{"formula": "1T-SnSe2", "sg": "P-3m1", "case": "temperature: 300, carriers: holes, doping: 20", "xc": "AMSET, without screening, in r2SCAN with spin-orbit coupling", "hole mobility at room temperature (AMSET) [cm²/(V s)]": 28, "Seebeck coefficient with 10²⁰ holes per cm³ at 300 K by AMSET [μV/K]": 207, "peak thermoelectric power factor (PF) for holes calculated with AMSET at room temperature [μW/(cm K²)]": 14.5}
{"formula": "LiBiTe2 (lithium bismuth telluride)", "sg": "R-3m", "case": "temperature: 300, bands: hse06, carriers: holes, doping: 19", "xc": "AMSET without the carriers' screening of phonons (r2SCAN's bands fitted to HSE06's, with spin-orbit coupling)", "hole mobility at room temperature (AMSET) [cm²/(V s)]": 19, "AMSET hole mobility along the second-best axis at room temperature [cm²/(V s)]": 19, "POP share of the total hole scattering rate at room temperature (pure crystal) [%]": 98, "inverse hole lifetime due to polar phonons in the impurity-free crystal at room temperature [per ps]": 118.2, "hole mobility at p = 10¹⁹ cm⁻³ and 300 K (AMSET) [cm²/(V s)]": 17, "AMSET-predicted p-type electrical conductivity at a carrier density of 10¹⁹ cm⁻³ and T = 300 K [S/cm]": 28}
{"formula": "stannite-type Cu2HgSiTe4", "case": "temperature: 300, bands: hse06, carriers: holes, doping: 19", "xc": "AMSET without the carriers' screening of phonons (r2SCAN's bands fitted to HSE06's, with spin-orbit coupling)", "hole mobility at room temperature (AMSET) [cm²/(V s)]": 160, "AMSET hole mobility along the second-best axis at room temperature [cm²/(V s)]": 150, "POP share of the total hole scattering rate at room temperature (pure crystal) [%]": 94, "inverse hole lifetime due to polar phonons in the impurity-free crystal at room temperature [per ps]": 25.8, "hole mobility at p = 10¹⁹ cm⁻³ and 300 K (AMSET) [cm²/(V s)]": 114, "AMSET-predicted p-type electrical conductivity at a carrier density of 10¹⁹ cm⁻³ and T = 300 K [S/cm]": 183}
{"formula": "RbTlCu2O2 (rubidium thallium copper oxide)", "sg": "P-4m2", "case": "temperature: 300, bands: hse06, carriers: holes, doping: 19", "xc": "AMSET without the carriers' screening of phonons (r2SCAN's bands fitted to HSE06's, with spin-orbit coupling)", "hole mobility at room temperature (AMSET) [cm²/(V s)]": 4, "AMSET hole mobility along the second-best axis at room temperature [cm²/(V s)]": 4, "POP share of the total hole scattering rate at room temperature (pure crystal) [%]": 99, "inverse hole lifetime due to polar phonons in the impurity-free crystal at room temperature [per ps]": 228.0, "hole mobility at p = 10¹⁹ cm⁻³ and 300 K (AMSET) [cm²/(V s)]": 3, "AMSET-predicted p-type electrical conductivity at a carrier density of 10¹⁹ cm⁻³ and T = 300 K [S/cm]": 5}
{"formula": "MgCdSb4 (magnesium cadmium antimonide)", "sg": "F222", "case": "temperature: 300, bands: hse06, carriers: holes, doping: 19", "xc": "AMSET without the carriers' screening of phonons (r2SCAN's bands fitted to HSE06's, with spin-orbit coupling)", "hole mobility at room temperature (AMSET) [cm²/(V s)]": 162, "AMSET hole mobility along the second-best axis at room temperature [cm²/(V s)]": 174, "POP share of the total hole scattering rate at room temperature (pure crystal) [%]": 91, "inverse hole lifetime due to polar phonons in the impurity-free crystal at room temperature [per ps]": 26.2, "hole mobility at p = 10¹⁹ cm⁻³ and 300 K (AMSET) [cm²/(V s)]": 121, "AMSET-predicted p-type electrical conductivity at a carrier density of 10¹⁹ cm⁻³ and T = 300 K [S/cm]": 193}
{"formula": "ScAlCO", "sg": "R-3m", "case": "temperature: 300, bands: hse06, carriers: holes, doping: 19", "xc": "AMSET without the carriers' screening of phonons (r2SCAN's bands fitted to HSE06's, with spin-orbit coupling)", "hole mobility at room temperature (AMSET) [cm²/(V s)]": 124, "AMSET hole mobility along the second-best axis at room temperature [cm²/(V s)]": 186, "POP share of the total hole scattering rate at room temperature (pure crystal) [%]": 69, "inverse hole lifetime due to polar phonons in the impurity-free crystal at room temperature [per ps]": 17.1, "hole mobility at p = 10¹⁹ cm⁻³ and 300 K (AMSET) [cm²/(V s)]": 73, "AMSET-predicted p-type electrical conductivity at a carrier density of 10¹⁹ cm⁻³ and T = 300 K [S/cm]": 117}
{"formula": "Pb4S7 (lead sulfide)", "sg": "C2", "case": "temperature: 300, bands: hse06, carriers: holes, doping: 19", "xc": "AMSET (r2SCAN's bands fitted to HSE06's, with spin-orbit coupling)", "hole mobility at room temperature (AMSET) [cm²/(V s)]": 43, "AMSET hole mobility along the second-best axis at room temperature [cm²/(V s)]": 54, "POP share of the total hole scattering rate at room temperature (pure crystal) [%]": 96, "inverse hole lifetime due to polar phonons in the impurity-free crystal at room temperature [per ps]": 102.0, "hole mobility at p = 10¹⁹ cm⁻³ and 300 K (AMSET) [cm²/(V s)]": 76, "AMSET-predicted p-type electrical conductivity at a carrier density of 10¹⁹ cm⁻³ and T = 300 K [S/cm]": 122}
{"formula": "BiCuOSe", "sg": "P4/nmm", "xc": "AMSET without the carriers' screening of phonons (r2SCAN's bands fitted to HSE06's, with spin-orbit coupling)", "hole mobility at room temperature (AMSET) [cm²/(V s)]": 19, "peak thermoelectric power factor (PF) for holes calculated with AMSET at room temperature [μW/(cm K²)]": 13.8, "S (AMSET, p = 10¹⁹ cm⁻³, T = 300 K) [μV K⁻¹]": 403, "dimensionless figure of merit at room temperature, optimized over hole concentration, for an assumed phonon thermal conductivity": 0.34, "AMSET hole mobility along the second-best axis at room temperature [cm²/(V s)]": 24, "inverse hole lifetime due to polar phonons in the impurity-free crystal at room temperature [per ps]": 120.4, "experiment": "hole mobility = 8.81 cm²/(V s) (polycrystal, 97.5% dense, 1.1e+18 carriers per cm³, 295 K, Hall mobility, AC Hall effect)"}